Calculated properties

Task: estimate the PBEsol result for InGeSn4Te6 [C2/m].
Answer: E_f -0.25 eV atom⁻¹

Task: estimate the MACE-MPA-0 (machine-learned potential) result for Pb₃Ta₂O₈ [R3̄m, no. 166] (fixed Ba₃Ta₂O₈ cell).
Answer: min. optical phonon freq. at Γ (imag. as negative) -52.68 cm-1

Task: estimate the r2SCAN result for BeZn₂STe₂ [P6₃mc, no. 186] (+1.5% equibiaxial strain in (112̄0)).
Answer: theoretical band-gap energy 0.86 eV

Task: estimate the r²SCAN+rVV10 result for VWS₂Te₂ [P6̄m2, no. 187].
Answer: atomic volume 21.5 Å3/atom

Q: What does r²SCAN+D3(BJ) give for Sc₂PbS₄ [R3̄m, no. 166]?
A: The crystal density is 3.954 g/cc, the mean NN distance is 2.541 Å, the a-axis length is 3.786 Å and the mean bond length between the Pb site and its 6 nearest neighbours is 2.675 Å.
Measurements on Sc2PbS4 (orthorhombic) find a density of 4.711 g/cm³ (X-ray density).

Q: What does PBEsol give for Ti₂MoNi [Fm3̄m, no. 225] (remark: without LO-TO splitting)?
A: The top zone-centre optical mode is 269 cm-1.

Task: estimate the PET-MAD-S 1.6 (machine-learned potential) result for Cs4SeS5 [Cm].
Answer: atomic volume 35.3 Å3/atom

Task: estimate the r2SCAN result for Ba₂AuIn₃ [Cm, no. 8] (-3% equibiaxial strain in (001)).
Answer: density of states N(E) averaged over approximately EF ± 0.2 eV 0.627 states/eV per atom, strain-induced change in total energy 13.09 meV/atom and direction-averaged in-plane stress σip (positive for tension) -2.348 GPa

Task: estimate the PET-MAD-S 1.6 (machine-learned potential) result for InSc₂Zr [P4/mmm, no. 123].
Answer: isotropic shear modulus μ (Hill approximation) 30.92 GPa, aggregate Young's modulus Y (VRH) 79.64 GPa, c11 105.6 GPa, c12 20.20 GPa, c13 59.32 GPa and c33 76.30 GPa

Q: What does AM05 give for W₃Rh [Pm3̄n, no. 223]?
A: The theoretical band-gap energy is 0.00 eV.

Task: estimate the LDA result for NaBa₂CsCl₆ [R3, no. 146] (remark: doubtful).
Answer: hole effective mass (harmonic mean over directions) 4.587 m₀

Q: What does r2SCAN give for Ca₂Rh₃Co [R3̄m, no. 166]?
A: The min. optical phonon freq. at Γ (imag. as negative) is 90.55 cm-1.

Q: What does rigid-ion Morse (force field) give for ZrTi₂O₆ [Cm, no. 8] (at 2.5 GPa) (remark: doubtful)?
A: The atomic volume is 11.6 Å3/atom.

Q: What does vdW-DF-cx give for Sn₃Pb₅ [P4̄3m, no. 215]?
A: The atomic volume is 39.1 Å3/atom.

Q: What does optB88-vdW give for BaCaTe₂ [R3̄m, no. 166]?
A: The theoretical band-gap energy is 1.75 eV.

Q: What does PBEsol give for aluminium monoxycarbide [R3̄m, no. 166] ((112̄0) plane strained biaxially by +3%, remaining dimensions unchanged)?
A: The strain-induced change in total energy is 24.48 meV/atom and the direction-averaged in-plane stress σip (positive for tension) is 12.14 GPa.

Q: What does r²SCAN+rVV10 give for AgCd₂GaO₄ [I4̄2m, no. 121]?
A: The atomic volume is 14.6 Å3/atom.

Q: What does PBEsol give for V₅Pd [P4/mmm, no. 123] (fixed Ti₅Pd cell)?
A: The density of states N(E) averaged over approximately EF ± 0.2 eV is 1.382 states/eV per atom.

Task: estimate the SevenNet-0 (machine-learned potential) result for Na5Al2 [R-3m].
Answer: bulk modulus K 15 GPa

Q: What does r2SCAN give for Ba₂Ga₃Si [P6/mmm, no. 191] (-1% equibiaxial strain in (112̄0)) (remark: without LO-TO splitting)?
A: The top zone-centre optical mode is 321 cm-1.

Task: estimate the WC result for Ta3Pt [Pm-3n].
Answer: atomic volume 17.0 Å3/atom

Q: What does r2SCAN give for SnGe3 [R-3m] (+1% uniaxial strain along [11-20]) (remark: without LO-TO splitting)?
A: The top zone-centre optical mode is 280 cm-1.

Task: estimate the HSE06+D3(BJ) result for titanium(IV) telluride [P6₃mc, no. 186] (remark: without LO-TO splitting).
Answer: top zone-centre optical mode 317 cm-1

Q: What does LDA give for Y₃Au₂Ga [P4/mmm, no. 123] (+0.75% strain applied along the [100] axis)?
A: The atomic volume is 21.6 Å3/atom.

Q: What does r2SCAN give for BaIn₂O₄ [Fd3̄m, no. 227] (at 3 GPa)?
A: The atomic volume is 15.7 Å3/atom.
As measured, BaIn2O4 (P21/c) at ambient pressure has a volume of 14.68 Å³/atom (diffraction).

Task: estimate the r2SCAN result for Al₃GaN₄ [P6₃mc, no. 186].
Answer: crystal density 4.030 g/cc, mean NN distance 1.895 Å, a-axis length 6.247 Å, lattice parameter c 5.040 Å, avg. distance from Al to its 4 NNs 1.891 Å and avg. distance from Ga to its 4 NNs 1.950 Å

Task: estimate the HSE06 result for CdPb2As2 [R-3m].
Answer: theoretical band-gap energy 0.00 eV

Task: estimate the HSE12 result for TiZr₃Ga₂ [Fmm2, no. 42] (fixed HfZr₃Ga₂ cell).
Answer: theoretical band-gap energy 0.00 eV

Q: What does PBEsol give for Sc₄Al₃InO₁₂ [P1̄, no. 2] (remark: doubtful: the cell and its end members may not have kept one structure)?
A: The energy relative to the composition-weighted average of ScAlO₃ and ScInO₃ in their Pnma forms is 27.79 meV/atom.

Q: What does BEEF-vdW give for LaHfPd₂ [P4/mmm, no. 123]?
A: The E_f is -0.67 eV atom⁻¹.

Q: What does HSE06 give for La₂Al₂TeSe₃ [Pm, no. 6] (fixed La₂Ga₂TeSe₃ cell)?
A: The theoretical min. direct gap is 1.138 eV.

Q: What does revTPSS give for SrAuZnGa [R3m, no. 160]?
A: The theoretical band-gap energy is 0.00 eV.